Simulation summary

When Mg2Zn2S3Se (P3m1) (-0.8% biaxial strain in the (0001) plane) is calculated with PBEsol, the ε(0) is 8.1. When 2H-GaCuO2 is calculated with PBEsol (remark: without LO-TO splitting), the maximum zone-center phonon frequency (no LO-TO splitting) is 749 cm⁻¹. Measurements on GaCuO2 (rhombohedral delafossite, R-3m) find a highest zone-centre phonon of 729 cm⁻¹ (Raman spectroscopy). We ran PBE on GaBP2 (P3m1) and found that its unit-cell parameter a is 3.526 Å, its c is 5.960 Å, its D_calc is 3.688 g/cc and its average distance from each atom to its closest neighbor is 2.091 Å. We ran PBE on Sr2HfTiO6 (I4/m) (remark: doubtful) and found that its direction-averaged hole mass m_h (harmonic mean) is 1.783 m₀. We ran LDA on InGa2N3 (P3m1) and found that its theoretical band gap is 0.38 eV. We ran PBEsol on W2MoN3 (P-6m2) and found that its N(E) within ~0.2 eV of E_F is 0.543 states/eV per atom, its modulus of rigidity (Hill average) is 167.7 GPa, its modulus of elasticity (Hill average) is 439.8 GPa, its C11 is 671.3 GPa, its C12 is 207.1 GPa and its C13 is 253.0 GPa. We ran PBE on BaSrHf2O6 (P4/mmm) (remark: doubtful) and found that its direction-averaged hole mass m_h (harmonic mean) is 1.163 m₀. When Pt3Zn3AlSi (Amm2) is calculated with PBE, the D_calc is 11.69 g/cc, the average distance from each atom to its closest neighbor is 2.548 Å, the unit-cell parameter a is 3.970 Å, the lattice constant b is 8.143 Å, the c is 7.349 Å and the Si-site bond length averaged over the 10 nearest neighbours is 2.720 Å. We ran MACE-MPA-0 (machine-learned potential) on iron (I4/mmm) (+1% biaxial strain in the (001) plane) and found that its cell volume per atom is 10.4 Å³/atom. Experimentally, unstrained Fe (Im-3m) has a volume of 11.70 Å³/atom (8 K, diffraction). We ran PBE on Zn2SeTe (P3m1) (remark: without LO-TO splitting) and found that its maximum zone-center phonon frequency (no LO-TO splitting) is 197 cm⁻¹. We ran PBEsol on InAlPSb (Pmm2) (-3% uniaxial strain along [001]) and found that its longest P–neighbour distance in the first coordination sphere is 2.575 Å and its mean transverse normal strain is 1.050 %. When Mg2SbCl (R3m) is calculated with PBEsol, the theoretical E_g (direct) is 0.620 eV.